DFT results

Calculations on the Ti_In defect in chalcopyrite copper indium selenide in I-42d (site fraction 1/8) with DFT (r2SCAN) (remark: doubtful: it includes the strain energy of another functional's geometry) yield a substitution energy E_sub of -0.72 eV.
With HSE06@PBE, we obtain for a neutral O interstitial in diamond cubic Si in Fd-3m (54-atom cell) (remark: doubtful: the step to a band edge, which was taken from another method's bands, may not hold here) a calculated maximum bandgap in the neighbourhood of the Fermi energy of 1.240 eV and a calculated gap between the highest occupied and lowest unoccupied levels of 1.240 eV. Experiment gives undoped Si (crystalline, Fd-3m) a band gap of 1.1 eV.
With DFT (r2SCAN), we obtain for an atomically thin sheet of MoTe4W a N(E) within ~0.4 eV of E_F of 0.200 states/eV per atom.
Calculations on Ge2SSe3 in P3m1 with DFT (r2SCAN) yield a N(E) within ~0.4 eV of E_F of 0.170 states/eV per atom.
Calculations on the (110) facet of MnZn in Pm-3m (thickness t = 4.2 Å) with DFT (PBE) yield a calculated bandgap of 0.00 eV.
With HSE03, we obtain for Ge3SiO8 in C2/m a calculated bandgap of 3.99 eV.
Calculations on the Zr_Sn⁰ defect in SnZr3 in Fm-3m (Zr-rich case, periodic cell with 32 atoms) with PET-OMat-S (machine-learned potential) yield a formation energy E_f of 0.23 eV.
Calculations on the (010) surface of Ba2LaNbO6 in C2/m (6.1 Å film) with AM05 yield a calculated smallest valence-to-conduction band gap at the same k-point of 2.893 eV.
With vdW-DF-C09, we obtain for MgCd2Cl6 in P-31m a m_e* of 0.38 m₀.
With DFT (PBE), we obtain for the (11-20) surface of AlB2 in P6/mmm (6.0 Å film) (remark: doubtful: it includes the strain energy of another functional's geometry) a surface energy σ of 2.31 J/m^2.
With DFT (r2SCAN), we obtain for the (11-20) surface of CaCd2P2 in P-3m1 (6.4 Å film) a mean nearest-neighbour (NN) spacing of 2.659 Å, a film thickness t from the outermost nuclear positions of 4.583 Å and a shortest nearest-neighbor distance of 2.593 Å.
With DFT (PBEsol), we obtain for Ba2ZrTiO6 in Fm-3m an E_f of -3.31 eV/atom.
Calculations on the (100) surface of LaAgOS in P4/nmm (4.1 Å film) with DFT (r2SCAN) yield an EA of 3.19 eV.
Calculations on CdPt2Zn in P4/mmm with DFT (PBEsol) yield an a of 2.909 Å and a cell parameter along the c axis of 7.244 Å. In the lab, CdPt2Zn (P4/mmm) shows a = 2.9, c = 7.24 Å (diffraction).
With DFT (r2SCAN), we obtain for BrCsI2Sn perovskite in P4/mmm an atomic volume of 45.7 Å3/atom.
With DFT (LDA), we obtain for Sn substituting for Ga in GaAs in P-3m1 (1 in 18) (remark: doubtful: it includes the strain energy of another functional's geometry) a substitution energy E_sub of 0.21 eV.
Calculations on Pb substituting for Al (next to 4 Al, 5 Ta and 3 Ti) in TiTaAl2 in C2/m (1 in 18) with DFT (LDA) yield a substitution energy E_sub of 1.63 eV.
Calculations on I substituting for Te (site 4 of 4) in Sc4GeTe7 in P-3m1 (1 in 21) with SevenNet-0 (machine-learned potential) (remark: doubtful: it includes the strain energy of another functional's geometry) yield a substitution energy E_sub of 0.09 eV.
Calculations on the (11-20) facet of wurtzite gallium monophosphide in P63mc (thickness t = 3.9 Å) with DFT (PBEsol) yield an EA of 3.87 eV. As measured, GaP (F-43m) has an electron affinity of 4 eV (300 K).
Calculations on the (11-20) surface of Ga2NAs in P3m1 (3.6 Å film) with DFT (PBEsol) yield a surface energy σ of 0.15 J/m^2.
With AM05, we obtain for Ca substituting for Ba in BaSrTi2O6 in Cm (1 in 4) (remark: doubtful: it includes the strain energy of another functional's geometry) a substitution energy E_sub of 0.20 eV.
Calculations on the Zr_Sr defect in CdSr in Pm-3m (3.7% Zr-doped) with WC yield a N(E) within ~0.4 eV of E_F of 0.670 states/eV per atom.
Calculations on the (100) surface of monoclinic InGaO3 in C2/m (12.9 Å film) with DFT (PBE) yield an EA of 5.06 eV.
Calculations on a sheet of ZrTaSnS6 with DFT (PBEsol) yield a vacuum work function of 5.66 eV.